Simulation summary

Ba$_{2}$YCu$_{3}$O$_{7}$ (Y-123) [Pmmm, orthorhombic] / vdW-DF-cx / volume 13.1 Å³/atom; vs lab value: volume = 13.24 Å³/atom (diffraction)